At the r²SCAN level, Zr4CoNi (I422) shows an average volume per atom of 18.2 Å^3/atom.

According to HISS+SOC, rhombohedral Ti₃Ag₃S₈ (R3̄m, No. 166) has an average volume per atom of 20.1 Å^3/atom.

At the r²SCAN level, monoclinic Cu₂ZnGa₂Se₄S (Cm, No. 8) shows an average volume per atom of 21.4 Å^3/atom.

According to PET-OMat-S (machine-learned potential), tetragonal Fe₆Pt₂PdNi (P4mm, No. 99) has an average volume per atom of 13.0 Å^3/atom.

According to GGA-PBEsol, Fr2TlAlF6 (Fm-3m) has an average volume per atom of 18.8 Å^3/atom.

According to GGA-PBEsol, orthorhombic MnCoGe (Cmcm, No. 63) has an average volume per atom of 11.7 Å^3/atom.

According to HSE06, monoclinic MgSnPb₃Se₅ (Cm, No. 8) has an average volume per atom of 27.3 Å^3/atom.

According to r²SCAN, tetragonal V₂N (P4₂/mnm, No. 136) has an average volume per atom of 10.6 Å^3/atom.

In the lab, Si (Fd-3m) shows a volume of 20.02 Å³/atom (diffraction). According to GFN1-xTB (tight binding), ST12 Si has an average volume per atom of 20.2 Å^3/atom.

According to SevenNet-0 (machine-learned potential), cubic Nb₃Ni (Pm3̄n, No. 223) has an average volume per atom of 16.6 Å^3/atom.

At the PET-OMat-S (machine-learned potential) level, orthorhombic CoNiGeSi (Pmm2, No. 25) (remark: doubtful: it relaxed to a cell whose proportions differ from the given one's by over 8%) shows an average volume per atom of 12.3 Å^3/atom.

According to PET-OMat-S (machine-learned potential), tetragonal CdAs₂ (I4₁22, No. 98) has an average volume per atom of 26.6 Å^3/atom.

At the PET-OMat-S (machine-learned potential) level, CaLaNi4Ge2 (P-6m2) shows an average volume per atom of 18.0 Å^3/atom.

According to GGA-PBEsol, hexagonal Ti₃Cu₂In₃ (P6̄2m, No. 189) has an average volume per atom of 16.8 Å^3/atom.

Experiment gives NaSbS2 (P-1) a volume of 23.95 Å³/atom (diffraction). At the HSE06 level, alpha-NaSbS₂ shows an average volume per atom of 24.5 Å^3/atom.

According to SevenNet-l3i5 (machine-learned potential), monoclinic Cu₂AlInO₄ (P2/m, No. 10) has an average volume per atom of 12.1 Å^3/atom.

In the lab, MgVO3 (Cmmm) shows a volume of 13.88 Å³/atom (diffraction). At the r²SCAN+rVV10 level, orthorhombic MgVO₃ (Cmcm, No. 63) shows an average volume per atom of 13.8 Å^3/atom.

According to GGA-PBEsol, monoclinic Ge₃Se₂Te (P2₁/m, No. 11) has an average volume per atom of 23.7 Å^3/atom.

According to Stillinger-Weber (force field), orthorhombic ZnCd₃SSe₂Te (Amm2, No. 38) has an average volume per atom of 27.0 Å^3/atom.

According to HSE06, monoclinic Sr₂Pb₄Te₃Se₃ (C2/m, No. 12) has an average volume per atom of 32.9 Å^3/atom.

In experiments on MnSO4 (Cmcm), the volume is 12.09 Å³/atom (diffraction). At the GGA-PBEsol level, orthorhombic MnSO₄ (Cmcm, No. 63) shows an average volume per atom of 12.0 Å^3/atom.

Measurements on InBr3 (C2/m) find a volume of 30.33 Å³/atom (diffraction). At the rev-vdW-DF2 level, monoclinic InBr₃ (C2/m, No. 12) shows an average volume per atom of 31.6 Å^3/atom.

At the r²SCAN level, orthorhombic GaAl₂P₃ (Cmc2₁, No. 36) shows an average volume per atom of 20.5 Å^3/atom.

According to GGA-PBEsol, hexagonal La₆GaSn₂ (P6̄2m, No. 189) has an average volume per atom of 30.6 Å^3/atom.